First-principles data

| compound | symmetry | theory | remark | result | experiment |
|---|---|---|---|---|---|
| disilver sulfide | #63 | DFT-HSE06 | - | computed lowest direct bandgap 1.87 eV; bandgap calculated with spin–orbit coupling (SOC) 1.86 eV; ρ 6.11 g/cm3 | Ag2S (P21/c): density 7.3 g/cm³ (293 to 298 K); Ag2S (α, acanthite, P21/c): band gap 0.9 eV (300 K, direct); Ag2S (α, monoclinic): band gap 1.0 eV (298 K, approximate value) |
| SrTe3O8 | #15 | DFT-HSE06 | - | computed lowest direct bandgap 4.08 eV; bandgap calculated with spin–orbit coupling (SOC) 4.00 eV; ρ 5.64 g/cm3; E_hull (compound itself excluded from the hull) -8 meV/atom | - |
| Ga2Se5 | #12 | DFT-HSE06 | - | computed lowest direct bandgap 2.13 eV; bandgap calculated with spin–orbit coupling (SOC) 1.73 eV | - |
| SrYF5 | #15 | DFT-HSE06 | - | computed lowest direct bandgap 9.53 eV | - |
| Na2HgGeTe4 | I-42m | DFT-HSE06 | - | computed lowest direct bandgap 0.64 eV; bandgap calculated with spin–orbit coupling (SOC) 0.50 eV; ρ 5.66 g/cm3; E_hull (compound itself excluded from the hull) 41 meV/atom | - |
| Sr4V2O9 | #165 | DFT-HSE06 | - | computed lowest direct bandgap 3.52 eV | - |
| CsPbPS4 | Pnma | DFT-HSE06 | - | computed lowest direct bandgap 3.27 eV | - |
| CeSiBO5 | #144 | DFT-HSE06 | - | computed lowest direct bandgap 4.68 eV | - |
| Ca2LaTaO6 | Pc | DFT-HSE06 | - | computed lowest direct bandgap 5.96 eV; bandgap calculated with spin–orbit coupling (SOC) 5.76 eV; ρ 6.04 g/cm3; E_hull (compound itself excluded from the hull) -10 meV/atom | - |
| ThTi2O6 | C2/c | DFT-HSE06 | - | computed lowest direct bandgap 5.06 eV | - |
| BaCaSi | #62 | DFT-HSE06 | - | computed lowest direct bandgap 0.57 eV; bandgap calculated with spin–orbit coupling (SOC) 0.58 eV | - |
| Sr3Bi2Te2S4 | R-3m | DFT-HSE06 | - | computed lowest direct bandgap 1.56 eV | - |
| ferroelectric lead bismuth niobate | - | DFT-HSE06 | - | computed lowest direct bandgap 3.87 eV | - |
| In5As3Se3 | #8 | DFT-HSE06 | - | computed lowest direct bandgap 1.12 eV | - |
| manganese gallium oxide | #74 | r2SCAN+U | - | computed lowest direct bandgap 0.40 eV; bandgap calculated with spin–orbit coupling (SOC) 0.40 eV | - |
| LiNbO3-type ZnSnO3 | R3c | DFT-HSE06 | - | computed lowest direct bandgap 3.13 eV | band gap 3.4 eV |
| o-lithium manganese dioxide | - | r2SCAN+U | - | computed lowest direct bandgap 1.96 eV | - |
| delafossite LuAgO2 | - | DFT-HSE06 | - | computed lowest direct bandgap 4.37 eV; ρ 8.26 g/cm3; E_hull (compound itself excluded from the hull) -14 meV/atom | - |
| K3Ca(HPO4)(PO4) | #8 | HSE06+D3 | - | computed lowest direct bandgap 6.98 eV; ρ 2.85 g/cm3; E_hull (compound itself excluded from the hull) -24 meV/atom | - |
| Ba2PaO4 | Pbam | DFT-HSE06 | - | computed lowest direct bandgap 0.34 eV | - |
| titanium triselenide | #11 | DFT-HSE06 | - | computed lowest direct bandgap 0.71 eV | - |
| BaGeTeO6 | #149 | DFT-HSE06 | - | computed lowest direct bandgap 5.19 eV; bandgap calculated with spin–orbit coupling (SOC) 5.02 eV | - |
| Ca2NbO4 | #55 | DFT-HSE06 | - | computed lowest direct bandgap 2.16 eV; ρ 4.38 g/cm3; E_hull (compound itself excluded from the hull) 63 meV/atom | - |
| Cu2ZnSnTeSe3 | Cm | DFT-HSE06 | - | computed lowest direct bandgap 0.50 eV | - |
| NaBeAs | P63/mmc | DFT-HSE06 | - | computed lowest direct bandgap 2.25 eV | - |
| K2La2O(BO3)2 | #14 | DFT-HSE06 | - | computed lowest direct bandgap 5.89 eV | - |
| kesterite Cu2ZnGeS4 | I-4 | DFT-HSE06 | - | computed lowest direct bandgap 1.91 eV; bandgap calculated with spin–orbit coupling (SOC) 1.90 eV | band gap 2.25 eV (single crystal, spectroscopic ellipsometry at room temperature) |
| spinel zinc iron oxide | - | DFT-HSE06 | - | computed lowest direct bandgap 2.93 eV; ρ 5.32 g/cm3; E_hull (compound itself excluded from the hull) -4 meV/atom | smallest direct gap 2.3 eV (spinel, optical), density 5.3 g/cm³ (franklinite, spinel, specific gravity of natural mineral) |
| DyAlCO | #186 | DFT-HSE06 | 4f levels left out | computed lowest direct bandgap 3.05 eV; bandgap calculated with spin–orbit coupling (SOC) 2.12 eV | - |
| Cu2MgGeSe4 | I-4 | DFT-r2SCAN | - | computed lowest direct bandgap 0.52 eV | - |
| La2O2(O2) | C2/m | DFT-HSE06 | - | computed lowest direct bandgap 5.44 eV | - |
| LaIn3S6 | P21/m | DFT-HSE06 | - | computed lowest direct bandgap 2.05 eV; bandgap calculated with spin–orbit coupling (SOC) 2.00 eV | - |